| Compound | Symmetry | System | experimental value | Method | Remark | Result |
|---|---|---|---|---|---|---|
| Zr₆RhAl₂ | P6̄2m, #189 | Ge_Al, 1 in 6 | - | mBEEF | doubtful: it includes the strain energy of another functional's geometry | substitutional energy -0.91 eV |
| ZrMnZn₃Cu | R3m, #160 | - | - | DFT-HSE06 | - | net magnetic moment μ 0.34 μ_B/atom |
| KVS₂O₈ | R3̄, #148 | neutral vanadium self-interstitial, 36-atom cell | - | DFT-r2SCAN | - | total spin moment per cell 11 μB; largest on-site spin moment 2.303 μB |
| Fe3GaSi2 | P6/mmm | neutral C interstitial, 36-atom cell | - | DFT-HSE06 | doubtful | total spin moment per cell 37.89 μB |
| Ti2PtNiGe2 | P-4m2 | Si substituting for Ge, 1 in 8 | - | DFT-PBEsol | - | substitutional energy -0.25 eV |
| Ta₂Ni₃ | P4/nmm, #129 | (1 0 0) surface plane, 4.7 Å film | - | DFT-r2SCAN | - | surface formation energy 3.18 J m⁻² |
| Cs2PoI6 | Fm-3m | - | a = 11.79 Å | DFT-HSE06 | - | unit-cell parameter a 12.09 Å; crystal density 4.651 g/cc; ⟨dNN⟩ 3.275 Å; smallest interatomic separation 2.990 Å |
| TiW2 | I4/mmm | (001) surface, 14.2 Å film | - | DFT-r2SCAN | - | surface formation energy 4.57 J m⁻² |
| Ta₅W₆Mo | Immm, #71 | V_W (q = 0) (next to 2 Mo and 6 Ta), 24-atom cell, from the pure elements | - | DFT-PBEsol | - | formation energy 3.64 eV |
| CrAl₃ | P6₃/mmc, #194 | - | - | DFT-HSE06 | - | net magnetic moment μ 0.77 μ_B/atom |
| NbIr₂ | I4₁/amd, #141 | (0 0 1) surface plane, 18.0 Å film | - | DFT (LDA) | - | electronic density of states near the Fermi level (within about 0.2 eV) 0.642 states/eV per atom |
| hexagonal WSi2 | P6222 | Sn substituting for Si, 5.56% Sn | WSi2 (hexagonal, P6222): band gap = 0.4 eV (film, resistivity vs temperature) | HISS | - | theoretical largest spacing between adjacent energy levels near the Fermi level 0.408 eV; theoretical energy gap between occupied and unoccupied states 0.408 eV |
| RbScHgBr₆ | P312, #149 | (112̄0) surface plane, 14.1 Å film | - | HSEsol | - | theoretical Eg 3.53 eV |
| Pt₂AgCu₄ | R3m, #160 | (112̄0) surface plane, 6.7 Å film | - | BEEF-vdW | - | vacuum work function 4.80 eV |
| ZrCuSiP | P4/nmm | Zn substituting for Cu, 1 in 8 | - | DFT-PBEsol | - | electronic density of states near the Fermi level (within about 0.4 eV) 0.236 states/eV per atom |
| CrNbCN | R3m, #160 | Nb_Cr (q = 0), 28-atom cell, from the pure elements | - | SevenNet-l3i5 (machine-learned potential) | - | formation energy -1.38 eV |